Fe5Rh intermetallic [C2/m, #12], (100) surface plane, 4.3-Å-thick slab by DFT-PBEsol -> WF 4.0 eV
cesium rubidium sodium arsenide Cs2RbNa15As6 [P31m, #157] by TASK -> electron band mass 0.24 m_e
hexagonal diamond Si by DFT-r2SCAN -> theoretical width of the largest electronic gap close to E_F 0.609 eV, theoretical HOMO-LUMO gap 0.609 eV; vs experimental value: band gap = 1.2 eV (4-layer polytype, optical transmission)
HfZr2Ni4Ge2Si2 [Immm, #71] by r2SCAN+rVV10 -> formation enthalpy -0.9 eV per atom
Pt12Si3Ge [Cm, #8] by PET-OMat-S (machine-learned potential) -> incompressibility 197 GPa
Bi2Se3O10 [C2/c], Sb substituting for Se (3-fold site), 1 in 6 by DFT-HSE06 -> unit-cell parameter a 16.48 Å, unit-cell parameter b 7.391 Å, c 8.034 Å, mean dopant-site bond length (CN = 3) 1.950 Å, volumetric strain based on volume per atom -2.159 %
Ca6ZnAl [C2/m], neutral Zn vacancy, 32-atom cell by DFT-HSE06 -> average DOS within approximately ±0.4 eV of the Fermi level 0.675 states/eV per atom
indium aluminum sulfide InAlS2 [Pnma, #62], neutral sulfur vacancy (3-fold site), 32-atom supercell, elemental reference states by DFT-HSE06 (remark: doubtful: it includes the strain energy of another functional's geometry) -> defect formation enthalpy ΔH_f 3.9 eV
perovskite ErCrO3 by DFT-PBEsol (remark: doubtful: differences from other cells or methods may come from unequal k-meshes, smearings or other settings) -> spin polarisation in the vicinity of the Fermi level -41.93 %
magnesium zinc fluoride MgZn2F6 [P-31m, #162], (10-10) surface plane, 13.3-Å-thick slab by vdW-DF3-opt2 -> CBM depth below vacuum 3.8 eV
zirconium nickel germanide ZrNiGe [Pnma, #62] by GAM -> average DOS within approximately ±0.4 eV of the Fermi level 0.518 states/eV per atom
paramontroseite VO2 [Pnma, #62], lead replacing vanadium, doped with 12.5% lead by DFT-HSE06 -> net spin magnetisation per cell 5 Bohr magnetons, maximum spin magnetic moment on a single atom 0.904 Bohr magnetons
CsClF2 [R-3m], I substituting for Cl, 1 in 8 by vdW-DF (remark: doubtful: it includes the strain energy of another functional's geometry) -> substitution energy -0.9 eV
BiSeBr [P6_3mc, #186] by PET-MAD-S 1.6+D3(BJ) (machine-learned potential) -> volume 31 Å3/atom
La6PSb5 [C2/m, #12], (010) surface plane, 20.3-Å-thick slab by DFT (LDA) -> average DOS within approximately ±0.2 eV of the Fermi level 0.289 states/eV per atom
Hg4ZnSe4Te [Imm2, #44], (100) surface plane, 8.6-Å-thick slab by SCAN+rVV10 -> valence band maximum below the vacuum level 5.5 eV
BaAuZn2Si [I4mm] by DFT-r2SCAN -> unit-cell parameter a 4.421 Å, c 10.95 Å
calcium lead bromide Ca2PbBr6 [P-31m, #162], (10-11) surface plane, 9.0-Å-thick slab by MVS -> theoretical smallest direct gap 4.393 eV
Ta3Cr8Ga intermetallic [P3m1, #156], neutral chromium vacancy (site 2 of 4), 36-atom supercell, elemental reference states by r2SCAN+rVV10 -> defect formation enthalpy ΔH_f 2.2 eV
SrCaNi3 intermetallic [P3m1, #156], (11-20) surface plane, 4.0-Å-thick slab by DFT-r2SCAN -> WF 3.1 eV
thorium nitride ThN, film, in (001) orientation,, ≈13 Å thick, Th → Sc substitution at the outermost Th sites by DFT-HSE06 -> WF 2.4 eV
InGa2P2As [P3m1], Si substituting for As (site 2 of 2), 1 in 6 by DFT-HSE06 -> theoretical width of the largest electronic gap close to E_F 1.266 eV, theoretical HOMO-LUMO gap 0.000 eV
Sc4Ni3In intermetallic [C2/m, #12] by DFT-PBEsol -> volume 17 Å3/atom
W2Mo3S2Se8, tantalum replacing tungsten (next to 6 Se) in a sheet, doped with 25% tantalum by DFT-HSE06 -> theoretical width of the largest electronic gap close to E_F 1.817 eV, theoretical HOMO-LUMO gap 0.000 eV